Crystal  Symmetry  System  Functional  Remark  Result  measured
V2Rb3O2F7  C2/c  -  r2SCAN  -  magnetization M 0.1 μ_B/atom  -
AlGaNiRu  P4mm  (001) plane strained biaxially by -1%  PBEsol  -  calculated E_gap 0.0 eV  -
H2NbBiO6  R-3  -  MACE-MPA-0 (machine-learned potential)  -  formation energy from the elements -1.3 eV per atom  -
AlYLa2O6  C2/m  -  r2SCAN  -  mean bond length between the Y site and its 6 nearest neighbours 2.219 angstrom  -
YAlBN3  P3m1  -  PBE  -  calculated Eg (direct) 1.945 eV  -
α-gallium arsenate  -  (11-20) plane strained biaxially by -1.5%  MACE-MPA-0 (machine-learned potential)  -  V/N 15 Å3/atom  unstrained GaAsO4 (P3121): volume = 13.61 Å³/atom (173 K, diffraction)
germanium monosulfide  -  free-standing 2D crystal  PBE  without LO-TO splitting  highest optical phonon frequency at Γ 334 cm^-1  -
SnHfTl4F12  P-3m1  -  LDA  -  formation energy from the elements -2.7 eV per atom  -
SnPdNiAu  P3m1  (11-20) plane strained biaxially by -1%  PBE  doubtful: the k-mesh, or the interpolation on it, may be too coarse  density of electronic states g(E) within roughly 0.2 eV on either side of the Fermi level 0.487 states/eV per atom  -
Si2GeSn  R3m  -  PBEsol  -  V/N 24 Å3/atom  -
MgGeO3  Cm  -0.5% uniaxial strain along [100]  r2SCAN  -  V/N 11 Å3/atom  unstrained MgGeO3 (C2/c): volume = 10.88 Å³/atom (293 K, diffraction)
Ga2ZnRuSc4  R-3m  -  PBEsol  -  density of electronic states g(E) within roughly 0.2 eV on either side of the Fermi level 0.476 states/eV per atom  -
CuPd3  Cmmm  (001) plane strained biaxially by +0.8%  PET-OMAD-S (machine-learned potential)  -  V/N 14 Å3/atom  -
AlCoNb2  F-43m  -  MACE-MPA-0 (machine-learned potential)  -  bulk elastic modulus 158 GPa  -
PdNi2TaTi2Ge3  Amm2  (001) plane strained biaxially by +1.5%  PBEsol  -  energy difference ΔE with respect to the unstrained lattice 5.715 meV/atom; mean biaxial stress (tension positive) 4.358 GPa  -
GaIn3P2As2  Cm  (001) plane strained biaxially by +1%  PBE  -  maximum distance from Ga to its first-shell neighbors 2.511 angstrom; out-of-plane strain normal to (001) -0.903 %  -